Calculated properties

NbAs [I4_1md]; r2SCAN+rVV10; volume: 17.5 Å3/atom; vs experiment: volume 17.39 Å³/atom (diffraction)
Tm2PdPtP2 [P-4m2]; PET-OMat-S (machine-learned potential) (remark: without LO-TO splitting); highest optical phonon frequency at Γ: 245 cm^-1
Ag2SnCl6 [R-3], biaxially strained by -1% in the (0001) plane; r2SCAN+D3(BJ); electron effective mass: 0.61 m_0
ZrPt6Ag [P4/mmm], biaxially strained by +2.4% in the (001) plane; vdW-DF; mean density of states in a window of roughly ±0.2 eV centred on E_F: 0.941 states/eV per atom